First-principles data

Formula, Space group, Case, Functional, Remark, Result, lab value
rhombohedral Cs4Mg3MnF12, R-3m, -, PBE+U, -, lattice constant a 6.255 Å; lattice constant c 29.98 Å, -
beta-CrPO4, Cmcm, biaxially strained by -1.5% in the (001) plane, r2SCAN, not the ground state, "hole mass (harmonic mean over directions) 2.306 m_e; largest spin moment on one atom 2.862 μB; energy relative to the unstrained cell 5.037 meV/atom; mean in-plane stress, positive in tension -4.876 GPa", "CrPO4 (Cmcm): ordered moment 2.55 μB (for Cr, give or take 0.1, at 5 K, by neutron diffraction, on a powder)"
γ-Cu3Sn, -, -, MACE-MPA-0 (machine-learned potential), -, energy relative to the Pmmn structure 51.28 meV/atom, -
tetragonal ThGeO4, I4_1/a, biaxially strained by +0.75% in the (001) plane, r2SCAN, doubtful, hole mass (harmonic mean over directions) 1.700 m_e, -
Si2CO6, C222, -, PBE, -, volume 12 Å³/atom, -
TiNbCu3, I4mm, +1.5% shear strain between [110] and [001], PBEsol, -, density of states within about 0.2 eV of the Fermi level 0.606 states/eV per atom; spin polarisation near the Fermi level 0.38 %; largest spin moment on one atom 0.186 μB; energy relative to the unstrained cell 0.775 meV/atom; shear stress 1.202 GPa, -
Ba2TiSnO6, P4/mmm, -, LAK, doubtful, hole mass (harmonic mean over directions) 1.335 m_e, -
tetragonal Pb2ZrHfO6, P4/mmm, at 9 gigapascals, WC, -, calculated smallest direct gap 2.355 eV, -
cubic ordered Cd0.25Hg0.75Se, P-43m, biaxially strained by -1% in the (001) plane, PBEsol, without LO-TO splitting, highest zone-center phonon frequency 181 cm-1, -
trigonal Ti3Mo3Al2C4, P3m1, biaxially strained by +1% in the (10-10) plane, PBE, -, "density of states within about 0.4 eV of the Fermi level 0.449 states/eV per atom; energy relative to the unstrained cell 2.910 meV/atom; mean in-plane stress, positive in tension 3.790 GPa", -
orthorhombic HfGeSi2O8, Pmmm, +1.2% [100] uniaxial strain, PBE, -, longest distance from Ge to its first shell of neighbours 1.953 Å; mean transverse strain -0.412 %, -
orthorhombic Pb3GeSn2, Imm2, -, PBEsol, -, volume 36 Å³/atom, -
AuCd-type MoIr, -, -2% [010] uniaxial strain, r2SCAN, -, volume 15 Å³/atom, unstrained MoIr (Pmma): volume 14.64 Å³/atom (diffraction)
NiAs-type PtBi, -, at 3 gigapascals, r2SCAN, -, calculated band gap 0.0 eV, "PtBi (B8_1, P63/mmc) at ambient pressure: band gap 0 eV (a metal, no gap)"
hexagonal LuAuGe, P6_3mc, -, PBE, doubtful, density of states within about 0.2 eV of the Fermi level 0.146 states/eV per atom, -
monoclinic Sc3InGa2N6, C2/c, -, PET-OMAD-S (machine-learned potential), -, shear modulus (Hill average) 112.0 GPa; Young's modulus (Hill average) 284.2 GPa; highest zone-centre vibration of the computed cell 631.8 cm⁻¹; energy relative to the C2 order -8.098 meV/atom; Poisson's ratio (Hill average) 0.269; longitudinal speed of sound in a polycrystal 7.658 km/s, -
ordered ZrS0.5Se1.5, -, 2D sheet, SevenNet-0 (machine-learned potential), -, formation energy -1.4 eV/atom, -
CoBr2, P-3m1, -, rev-vdW-DF2, -, shear modulus (Hill average) 10.71 GPa; Young's modulus (Hill average) 27.89 GPa; elastic constant C11 54.78 GPa; elastic constant C12 25.17 GPa; elastic constant C13 9.92 GPa; elastic constant C33 28.74 GPa, -
HfGe3O8, Immm, -, PBEsol, -, volume 10 Å³/atom, -
rhombohedral Al2O3, R-3, "+2% strain along [0001], no Poisson relaxation", PBE+D3(BJ), -, mean electron effective mass 0.38 m_e, -
cubic Zr, Fm-3m, -, LAK, -, volume 25 Å³/atom, Zr (Im-3m): volume 23.72 Å³/atom (diffraction)
tetragonal ordered Mg0.5Zn0.5O, P4/mmm, biaxially strained by -0.75% in the (001) plane, PBEsol, -, calculated smallest direct gap 2.884 eV, "Mg0.5Zn0.5O (alloy, P63mc): band gap 4.5 eV (film)"
trigonal ordered Ga0.5Al0.5N, P3m1, biaxially strained by -2% in the (0001) plane, PBE, -, volume 11 Å³/atom, -
monoclinic ordered Ge0.625Sn0.375, Pm, -, PBEsol, -, mean distance from the Sn site to its 4 nearest neighbours 2.633 Å, -
rhombohedral ordered Sc0.5In0.5N, R-3m, -, LDA, -, lattice constant a 3.227 Å; lattice constant c 15.43 Å; density 6.724 g/cm³; mean distance to the nearest neighbour 2.246 Å, -
monoclinic CdSr3F8, C2/m, -, PET-MAD-S 1.6 (machine-learned potential), -, bulk modulus 81 GPa, -
tetragonal ZrO2, -, "+3% strain along [110], no Poisson relaxation", PBEsol, -, lowest optical phonon at the zone centre (negative if imaginary) 62.61 cm⁻¹; mean electronic relative permittivity 5.610; long-wavelength refractive index (mean over directions) 2.369, "ZrO2 (tetragonal, P42/nmc): refractive index 2.05 (film, visible region, approximate); unstrained ZrO2 (tetragonal, P42/nmc): electronic permittivity 4.9 (orientation average)"
trigonal MgGeZnO3, P3m1, -, LDA, -, mean electron effective mass 1.43 m_e, -
wurtzite ZnTe, P63mc, -, PET-OMat-S (machine-learned potential), -, volume 30 Å³/atom, volume 27.59 Å³/atom (diffraction)
rhombohedral ordered Hg0.5Zn0.5S, R3m, +3% biaxial (0001) strain at constant perpendicular cell length, PET-OMat-S (machine-learned potential), -, "energy relative to the unstrained cell 15.87 meV/atom; mean in-plane stress, positive in tension 3.376 GPa", -
SiC, P63mc, -1% biaxial strain in the (0001) plane, PBEsol, -, mean electron effective mass 0.41 m_e, "unstrained SiC (α, wurtzite, P63mc): electron mass 0.6 m_e"
trigonal HgZn3S2Te2, P3m1, -, PET-OMAD-S (machine-learned potential), without LO-TO splitting, highest zone-center phonon frequency 303 cm-1, -